DFT results

* Y-Ir-Cu-Al compound Y₃Ir₂CuAl₃ (P-62m): MACE-MPA-0 (machine-learned potential) atomic volume 19.2 A^3/atom
* Ba-Y compound BaY (Cmmm): MACE-MPA-0 (machine-learned potential) E_form 0.30 eV per atom
* Ga₂BiSbSe₄Te₂ (Cm), cell parameters taken from In₂BiSbSe₄Te₂: evGW0@PBEsol (remark: doubtful: the gap is so narrow that the bands may be crossed or inverted) theoretical bandgap energy 0.06 eV
* yellow HgI₂ (Cmc2₁): r2SCAN+D3(BJ) atomic volume 40.3 A^3/atom [measured: volume = 40.75 Å³/atom (diffraction)]
* Na3GaP2O8 (C2/m): r2SCAN+D3(BJ)-ATM average electron effective mass 0.49 m_0
* Al4PN2Sb (Pm): SevenNet-0 (machine-learned potential) E_form -0.61 eV per atom
* Nb₈AsP₇ (Cmm2), biaxially strained by +0.8% in the (010) plane: HSE12s theoretical bandgap energy 0.00 eV
* MgHfAsP (P2/m): PET-OMat-S (machine-learned potential) G_Hill 48.50 GPa, modulus of elasticity (Hill average) 121.8 GPa, largest normal-mode wavenumber at the simulation cell's Brillouin-zone center 291.7 cm^-1, mixing energy relative to MgHfAs₂ and MgHfP₂ in the R-3m structure 11.32 meV per atom, Hill-averaged Poisson ratio 0.256, longitudinal sound velocity v_l (polycrystalline) 4.787 km s⁻¹
* Zn₂GeSiN₄ (I-4): GAM wavenumber of the lowest-lying optical phonon at the Brillouin zone centre (negative if imaginary) 176.7 cm^-1, direction-averaged optical dielectric constant 5.295, zero-frequency electronic refractive index (directional average) 2.301, signed birefringence (n_ε − n_ω) -0.012
* Ta₆CN₅ (P-31m): r2SCAN resistivity ρ at 300 K 28.4 μΩ·cm
* CaBiAsO₆ (P312), biaxially strained by -0.5% in the (11-20) plane: r2SCAN lattice constant c 5.001 angstrom, mass per unit volume 5.953 g/cm^3, ⟨d_NN⟩ 1.936 angstrom, d_min(Ca–first shell) 2.387 angstrom, longest Ca bond length in the first coordination shell 2.396 angstrom, lattice strain perpendicular to the (11-20) planes 0.367 %
* Mn-Pt compound MnPt₈ (I4/mmm): rev-vdW-DF2 (remark: doubtful: it includes the strain energy of another functional's geometry) E_form -0.15 eV per atom
* Ba₃LaO₄ (barium lanthanum oxide) (C2/m), -4.5% biaxial strain in (001), no Poisson relaxation: LDA theoretical bandgap energy 0.00 eV
* KNaMgSiS4 (I222): PBEsol (remark: doubtful: the cell is unstable against strain in DFT) bulk modulus 32 GPa
* Ga₅P₂As₃ (C2), cell parameters taken from In₅P₂As₃: HSE06 theoretical bandgap energy 0.00 eV [measured: unstrained GaAs0.6P0.4 (alloy, F-43m): band gap = 1.91 eV (300 K)]
* Nb₂AgCl₁₂ (niobium silver chloride) (P-1): r2SCAN+D3(BJ) (remark: doubtful: the average over energy may be far from the value at the Fermi level itself, and can even change the other way) average DOS within approximately ±0.4 eV of the Fermi level 0.196 states/eV per atom